First-principles data

* CsMg2Cu2As3 (Pmmm), at 1 GPa: DFT-r2SCAN distance from Mg to its farthest first-shell neighbor 2.924 Å, volumetric strain -2.549 %
* LaTaN2O (Fmmm), +1.5% uniaxial strain along [100]: MGGAC calculated Eg 1.1 eV [lab value: unstrained LaTaN2O (monoclinic perovskite, C2/m): band gap 1.95 eV (powder, UV-vis diffuse reflectance)]
* KAuTeSe2 (C2/c): PET-OMat-S+D3(BJ) (machine-learned potential) (remark: without LO-TO splitting) highest Γ-point phonon frequency 227 1/cm
* YNi2Zn (Pmma), +3.6% shear strain between [100] and [001]: DFT (LDA) DOS within ~0.2 eV of EF 0.704 states/eV per atom
* Ti3Mo2Al (P4/mmm), at 12 GPa: DFT-PBEsol volume per atom 15 Å3/atom
* Mg3VO4 (Cmmm): DFT-HSE06 calculated Eg 3.2 eV
* La2AgSi (Fm-3m): DFT-r2SCAN lattice constant a 7.529 Å, D_calc 6.440 g/cm^3, average nearest-neighbor distance 3.260 Å
* tellurium(IV) oxide (TeO2) (C2/c), +1.5% shear strain between [100] and [010]: rev-vdW-DF2 calculated Eg 2.4 eV [lab value: unstrained TeO2 (amorphous): optical gap 3.79 eV (bulk glass)]
* RbBiCl6 (R-3m), on the lattice of CsBiCl6: DFT-HSE06 calculated Eg 1.9 eV
* Nb4Mn4Ni4Tl3Ga (P-43m): DFT-r2SCAN (remark: not the ground state; doubtful) formation enthalpy 0.1 eV per atom
* NiAu2CuIn2 (P3m1): OFR2 DOS within ~0.2 eV of EF 0.310 states/eV per atom
* germanium(II) sulfide (GeS) (Imma), at 6 GPa: r2SCAN+D3(BJ) volume per atom 22 Å3/atom [lab value: GeS (Pnma) at ambient pressure: volume 20.54 Å³/atom (diffraction)]
* FeCoPt (P63/mmc), at 6 GPa: DFT-r2SCAN magnetic moment per atom 1.7 Bohr magnetons per atom
* TaSi2C3 (P3m1), at 6 GPa: DFT-PBEsol volume per atom 11 Å3/atom
* Pd2AlSn (P21/c): DFT-PBEsol volume per atom 17 Å3/atom
* Bi4Se3 (C2/m): DFT-r2SCAN formation enthalpy -0.3 eV per atom
* Mg2BeCd2HgTe6 (Pm): DFT-r2SCAN volume per atom 32 Å3/atom
* SnC (P63mc), +0.8% uniaxial strain along [11-20]: optB88-vdW calculated Eg (direct) 1.148 eV
* triiron boride (Fe3B) (Pnma), +2% biaxial strain in the (010) plane: DFT-HSE06 magnetic moment per atom 1.9 Bohr magnetons per atom
* MgTiCdGa (Pmmm), on the lattice of MgTiZnGa: LDA (VWN) DOS within ~0.2 eV of EF 0.439 states/eV per atom, ⟨vF⟩ 4.360 10⁵ m/s
* BaCo2Si (P63/mmc): HISS (remark: doubtful) volume per atom 23 Å3/atom
* carbon ditelluride (CTe2) (Pbcn), at 1.5 GPa: HSE06+D3 calculated Eg 0.8 eV
* monoclinic CaGe2O5: PBEsol0 calculated Eg (direct) 5.310 eV
* Ru2Co4Ni (R3m): DFT-PBEsol formation enthalpy 0.2 eV per atom